In the lab, AlFeCo2 (Fm-3m) shows a saturation magnetisation of 1.23 T (bulk). In the lab, CoFe0.5Al0.5 (Pm-3m) shows an ordered moment of 2.68 μB (film, 10 nm, for Fe, 300 K, XMCD sum rules). r2SCAN predicts that AlFeCo2 in No. 123 has a maximum local moment m_max of 3.00 μB, a μ_0M_s of 1.32 T, a magnitude of the spin polarization at the Fermi level of 55 % and a lowest energy among non-FM spin configurations, referenced to FM of 5 meV per magnetic atom.
r2SCAN gives VMg5O6 in No. 123 a maximum local moment m_max of 2.11 μB, a μ_0M_s of 0.00 T and a lowest energy among non-FM spin configurations, referenced to FM of -265 meV per magnetic atom.
r2SCAN+rVV10 gives Ni3ZnS4 in No. 166 a maximum local moment m_max of 1.28 μB and a μ_0M_s of 0.00 T.
r2SCAN+rVV10 gives TiNi2Te3 in No. 11 a maximum local moment m_max of 0.64 μB, a μ_0M_s of 0.00 T, a magnitude of the spin polarization at the Fermi level of 0.00 % and a lowest energy among non-FM spin configurations, referenced to FM of -8.9 meV per magnetic atom.
r2SCAN+rVV10 predicts that NbPTe3Se in No. 1 (remark: the magnetic order is undecided) has a maximum local moment m_max of 0.44 μB, a μ_0M_s of 0.05 T, a magnitude of the spin polarization at the Fermi level of 16 % and a lowest energy among non-FM spin configurations, referenced to FM of 0.0 meV per magnetic atom.
r2SCAN predicts that MgFe2Ir4Al in I41/amd has a maximum local moment m_max of 3.47 μB, a μ_0M_s of 0.96 T, a magnitude of the spin polarization at the Fermi level of 82 % and a lowest energy among non-FM spin configurations, referenced to FM of 166 meV per magnetic atom.
r2SCAN+rVV10 predicts that Cu3SF in No. 2 (remark: the magnetic order is undecided) has a maximum local moment m_max of 0.70 μB, a μ_0M_s of 0.07 T and a magnitude of the spin polarization at the Fermi level of 40 %.
r2SCAN+rVV10 gives InAg2SbO6 in No. 2 a maximum local moment m_max of 0.31 μB, a μ_0M_s of 0.00 T and a magnitude of the spin polarization at the Fermi level of 0.00 %.
r2SCAN predicts that FeCoMg2LiS5 in No. 1 has a maximum local moment m_max of 3.59 μB, a μ_0M_s of 0.11 T and a lowest energy among non-FM spin configurations, referenced to FM of -164 meV per magnetic atom.
r2SCAN+rVV10 gives Cu2MnHfS4 in Cc a maximum local moment m_max of 4.20 μB, a μ_0M_s of 0.00 T and a lowest energy among non-FM spin configurations, referenced to FM of -25 meV per magnetic atom.
r2SCAN+U predicts that V2NiO5 in No. 63 has a maximum local moment m_max of 1.65 μB, a μ_0M_s of 0.00 T and a lowest energy among non-FM spin configurations, referenced to FM of -8 meV per magnetic atom.
r2SCAN+U predicts that ZnNi2ZrO5 in Cm has a maximum local moment m_max of 1.69 μB, a μ_0M_s of 0.00 T and a lowest energy among non-FM spin configurations, referenced to FM of -49 meV per magnetic atom.
r2SCAN gives VZnN2 in No. 33 a maximum local moment m_max of 0.84 μB, a μ_0M_s of 0.25 T, a magnitude of the spin polarization at the Fermi level of 100 % and a lowest energy among non-FM spin configurations, referenced to FM of 53 meV per magnetic atom.
r2SCAN gives Cu3SrO3 in No. 12 a maximum local moment m_max of 0.51 μB, a μ_0M_s of 0.00 T, a magnitude of the spin polarization at the Fermi level of 0.00 % and a lowest energy among non-FM spin configurations, referenced to FM of -89 meV per magnetic atom.
r2SCAN gives Ir3Ga2ScFe6O18 in No. 162 a maximum local moment m_max of 3.63 μB, a μ_0M_s of 0.00 T and a lowest energy among non-FM spin configurations, referenced to FM of -292 meV per magnetic atom.
r2SCAN+U gives V2AgO5 in No. 14 a maximum local moment m_max of 0.72 μB, a μ_0M_s of 0.00 T and a lowest energy among non-FM spin configurations, referenced to FM of -5 meV per magnetic atom.
r2SCAN gives NbYF6 in No. 194 (remark: the magnetic order is undecided) a maximum local moment m_max of 0.46 μB, a μ_0M_s of 0.07 T and a lowest energy among non-FM spin configurations, referenced to FM of -1 meV per magnetic atom.
HSE06 gives Ni2SiO5 in No. 2 a maximum local moment m_max of 0.91 μB, a μ_0M_s of 0.00 T and a lowest energy among non-FM spin configurations, referenced to FM of -3 meV per magnetic atom.
r2SCAN gives Y2AgCuO4 in Pmm2 a maximum local moment m_max of 0.48 μB, a μ_0M_s of 0.00 T, a magnitude of the spin polarization at the Fermi level of 0.00 % and a lowest energy among non-FM spin configurations, referenced to FM of -47 meV per magnetic atom.
r2SCAN+U+rVV10 predicts that MnRhO5Se in No. 2 has a maximum local moment m_max of 3.34 μB, a μ_0M_s of 0.00 T and a lowest energy among non-FM spin configurations, referenced to FM of -11 meV per magnetic atom.
r2SCAN+rVV10 predicts that ZnMn3Te4 in I-42m has a maximum local moment m_max of 4.34 μB, a μ_0M_s of 0.00 T and a lowest energy among non-FM spin configurations, referenced to FM of -85 meV per magnetic atom.
Experiment gives MnTe (NiAs type, P63/mmc) an ordered moment of 5 μB (for Mn). r2SCAN+rVV10 predicts that manganese telluride (MnTe) in No. 164 has a maximum local moment m_max of 4.26 μB, a μ_0M_s of 0.00 T and a lowest energy among non-FM spin configurations, referenced to FM of -243.6 meV per magnetic atom.
r2SCAN predicts that MnBaSbSe4 in No. 5 has a maximum local moment m_max of 4.25 μB, a μ_0M_s of 0.00 T and a lowest energy among non-FM spin configurations, referenced to FM of -19 meV per magnetic atom.
HSE06 predicts that Mo2MgO4 in No. 227 has a maximum local moment m_max of 1.58 μB and a μ_0M_s of 0.00 T.
HSE06+D3 predicts that CmPS3 in P21/m (remark: the magnetic order is undecided) has a maximum local moment m_max of 6.77 μB, a μ_0M_s of 0.85 T and a lowest energy among non-FM spin configurations, referenced to FM of 0.0 meV per magnetic atom.
r2SCAN gives CoSr2TeSe5 in No. 4 a maximum local moment m_max of 0.31 μB, a μ_0M_s of 0.00 T and a magnitude of the spin polarization at the Fermi level of 0.00 %.
r2SCAN predicts that RuCr3N in No. 221 has a maximum local moment m_max of 2.06 μB, a μ_0M_s of 0.00 T, a magnitude of the spin polarization at the Fermi level of 0.00 % and a lowest energy among non-FM spin configurations, referenced to FM of -217.3 meV per magnetic atom.
PBEsol predicts that ZnPt3Ni8 in No. 123 (remark: the magnetic order is undecided) has a maximum local moment m_max of 0.66 μB, a μ_0M_s of 0.40 T, a magnitude of the spin polarization at the Fermi level of 60 % and a lowest energy among non-FM spin configurations, referenced to FM of 4 meV per magnetic atom.
r2SCAN+rVV10 predicts that alpha-copper pyrophosphate in No. 15 has a maximum local moment m_max of 0.72 μB, a μ_0M_s of 0.00 T and a lowest energy among non-FM spin configurations, referenced to FM of -20 meV per magnetic atom.
r2SCAN gives Al2Mn5Nb3 in No. 87 a maximum local moment m_max of 3.18 μB, a μ_0M_s of 0.86 T, a magnitude of the spin polarization at the Fermi level of 2 % and a lowest energy among non-FM spin configurations, referenced to FM of 100 meV per magnetic atom.
Experiment gives HfCo3 (C15, Fd-3m) a saturation moment per atom of 0.09 μB. r2SCAN gives HfCo3 in Cmcm (remark: the magnetic order is undecided) a maximum local moment m_max of 1.51 μB, a μ_0M_s of 0.73 T, a magnitude of the spin polarization at the Fermi level of 61 % and a lowest energy among non-FM spin configurations, referenced to FM of 2.7 meV per magnetic atom.
r2SCAN predicts that MnZrLuB6 in No. 183 has a maximum local moment m_max of 2.98 μB, a μ_0M_s of 0.37 T, a magnitude of the spin polarization at the Fermi level of 25 % and a lowest energy among non-FM spin configurations, referenced to FM of 4 meV per magnetic atom.